| Crystal | Space group | Functional | Heat of formation [eV/atom] | experimental value |
|---|---|---|---|---|
| Al7 Cu1 Sr2 | P-4m2, no. 115 | r2SCAN | -0.25 | - |
| Hg3 O9 W2 | P2_1/m, no. 11 | HSE06 | -1.33 | - |
| K4SrU3O12 | Im-3m | r2SCAN | -3.04 | - |
| D022 NbPd3 | I4/mmm, no. 139 | PBEsol | -0.47 | - |
| Cu3 Si1 Y2 | Pmm2, no. 25 | r2SCAN | -0.44 | - |
| Cu1 Sn2 Zr1 | P4/nmm, no. 129 | r2SCAN | -0.33 | - |
| In2 S4 Te1 | P4_2/mcm, no. 132 | r2SCAN | -0.49 | - |
| Ag1 Sb1 Se1 | C2/m, no. 12 | r²SCAN+rVV10 | -0.07 | - |
| Ga2 Si1 Te1 | I-42d, no. 122 | HSE06 | -0.21 | - |
| Bi1 Lu12 O28 Sb3 | C2/m, no. 12 | r²SCANh | -3.15 | - |
| C3 Hf1 Ta2 | Immm, no. 71 | r2SCAN | -0.85 | - |
| O8 Sn3 Sr2 | P6_3mc, no. 186 | r²SCANh | -2.21 | - |
| Au3 In20 Nb1 Se32 | Cm, no. 8 | r²SCAN+rVV10 | -0.57 | - |
| Al3 Gd1 | P6_3/mmc, no. 194 | r2SCAN | -0.46 | - |
| monocalcium silicate-walstromite | - | r2SCAN | -3.26 | formation enthalpy -3.389 eV/atom (298 K, Kubaschewski's thermochemical tables) |
| Cu5 Ga7 Sr1 | Imm2, no. 44 | r2SCAN | -0.20 | - |
| Os2 Si2 Tm1 | I4/mmm, no. 139 | r2SCAN | -0.78 | - |
| As1 Rh6 Si3 Sr1 | P-6m2, no. 187 | r2SCAN | -0.81 | - |
| Sr8Zr7RuO24 | P-1 | r²SCAN0 | -3.45 | - |
| In1 O6 Y3 | R-3, no. 148 | PBE0 | -3.21 | - |
| BeGeAs2 | I-42d | r2SCAN | -0.24 | - |
| K1 Nd1 Te4 | P4/nbm, no. 125 | HSE06 | -1.13 | - |
| PbNi2F9 | P321 | r2SCAN | -2.05 | - |
| Ca1 Cu2 Mg4 | P4_2/mnm, no. 136 | r2SCAN | -0.06 | - |